First-principles data

PET-OMAD-S (machine-learned potential) predicts that hexagonal Na3Sb in P63/mmc (+0.8% biaxial strain in the (0001) plane) (remark: without LO-TO splitting) has a maximum zone-center phonon frequency (no LO-TO splitting) of 197 cm^-1.
PET-OMat-S (machine-learned potential) gives PdSi3Ti2V2 in Pmmm, #47 (remark: without LO-TO splitting) a maximum zone-center phonon frequency (no LO-TO splitting) of 390 cm^-1.
PET-OMat-S (machine-learned potential) gives ordered Sn0.5Ge0.25Si0.25N in Pmc21, #26 (remark: without LO-TO splitting) a maximum zone-center phonon frequency (no LO-TO splitting) of 888 cm^-1.
MACE-MPA-0 (machine-learned potential) predicts that FeO3Pb2 in Immm, #71 (remark: without LO-TO splitting) has a maximum zone-center phonon frequency (no LO-TO splitting) of 436 cm^-1.
Experiment gives GaN (P63mc) a highest zone-centre phonon of 692 cm⁻¹ (300 K, inelastic x-ray scattering). PET-MAD-S 1.6 (machine-learned potential) gives wurtzite gallium mononitride (remark: without LO-TO splitting) a maximum zone-center phonon frequency (no LO-TO splitting) of 683 cm^-1.
PET-OMAD-S (machine-learned potential) predicts that CGe3 in P3m1, #156 (remark: without LO-TO splitting) has a maximum zone-center phonon frequency (no LO-TO splitting) of 649 cm^-1.
SevenNet-0+D3(BJ) (machine-learned potential) gives yttrium monoaluminate (YAlO3) in R-3c, #167 (ε_biax = +1.5% in the (0001) plane) (remark: without LO-TO splitting) a maximum zone-center phonon frequency (no LO-TO splitting) of 733 cm^-1.
Experiment gives unstrained Zr0.5Ti0.5O2 (alloy, Pbcn) a highest zone-centre phonon of 799 cm⁻¹ (Raman spectroscopy). LDA gives ordered Zr0.5Ti0.5O2 in I-4m2, #119 (ε_biax = -1% in the (001) plane) (remark: without LO-TO splitting) a maximum zone-center phonon frequency (no LO-TO splitting) of 703 cm^-1.
PBE+D3 gives ordered Ge0.9Si0.1 in I-4m2, #119 (remark: without LO-TO splitting) a maximum zone-center phonon frequency (no LO-TO splitting) of 376 cm^-1.
PET-OMat-S (machine-learned potential) predicts that NiIrZnSi in F-43m (at 6 GPa) (remark: without LO-TO splitting) has a maximum zone-center phonon frequency (no LO-TO splitting) of 272 cm^-1.
r²SCAN gives ReO3-type tungstia (remark: without LO-TO splitting) a maximum zone-center phonon frequency (no LO-TO splitting) of 588 cm^-1.
MACE-MPA-0 (machine-learned potential) gives P3Sc2Tl in P-6m2, #187 (remark: without LO-TO splitting) a maximum zone-center phonon frequency (no LO-TO splitting) of 297 cm^-1.
PBE+D3(BJ) predicts that H2PRb5 in P4/mmm, #123 (remark: without LO-TO splitting) has a maximum zone-center phonon frequency (no LO-TO splitting) of 645 cm^-1.
PET-OMat-S (machine-learned potential) gives Bi2FeO6Sc in R3, #146 (+1.5% [0001] uniaxial strain, lateral dimensions fixed) (remark: not the ground state; without LO-TO splitting) a maximum zone-center phonon frequency (no LO-TO splitting) of 623 cm^-1.
In experiments on SiC (3-layer polytype, F-43m), the highest zone-centre phonon is 795 cm⁻¹ (Raman). GGA-PBE predicts that wurtzite carborundum (starting prototype: wurtzite) (remark: without LO-TO splitting) has a maximum zone-center phonon frequency (no LO-TO splitting) of 815 cm^-1.
PET-OMAD-S (machine-learned potential) predicts that an isolated sheet of hafnium(IV) sulfide (HfS2) (remark: without LO-TO splitting) has a maximum zone-center phonon frequency (no LO-TO splitting) of 316 cm^-1.
PET-MAD-S 1.6 (machine-learned potential) gives GeSb2SeTe3 in Imm2, #44 (remark: without LO-TO splitting) a maximum zone-center phonon frequency (no LO-TO splitting) of 176 cm^-1.
Measurements on As (orthorhombic black-phosphorus type, Cmce) at ambient pressure find a highest zone-centre phonon of 257.9 cm⁻¹ (polarised Raman spectroscopy). LDA gives black arsenic (under 1 GPa pressure) (remark: without LO-TO splitting) a maximum zone-center phonon frequency (no LO-TO splitting) of 253 cm^-1.
GGA-PBE predicts that InPb in Pm-3m, #221 (remark: without LO-TO splitting) has a maximum zone-center phonon frequency (no LO-TO splitting) of 73 cm^-1.
GGA-PBEsol gives GeN2OSi in Cc, #9 (remark: without LO-TO splitting) a maximum zone-center phonon frequency (no LO-TO splitting) of 982 cm^-1.
PET-MAD-S 1.6 (machine-learned potential) gives Ag2CMg2S in P4mm, #99 (remark: without LO-TO splitting) a maximum zone-center phonon frequency (no LO-TO splitting) of 555 cm^-1.
GGA-PBE gives ordered Ba0.5Ca0.5O in P4/mmm, #123 (at the lattice parameters of BaSrO2) (remark: without LO-TO splitting) a maximum zone-center phonon frequency (no LO-TO splitting) of 317 cm^-1.
EAM (force field) gives Al2Ni in P-3m1, #164 (-0.8% [0001] uniaxial strain) (remark: without LO-TO splitting) a maximum zone-center phonon frequency (no LO-TO splitting) of 334 cm^-1.
GGA-PBEsol predicts that ordered Sc0.5Al0.5N in P3m1, #156 (-1.2% [11-20] uniaxial strain) (remark: without LO-TO splitting) has a maximum zone-center phonon frequency (no LO-TO splitting) of 668 cm^-1.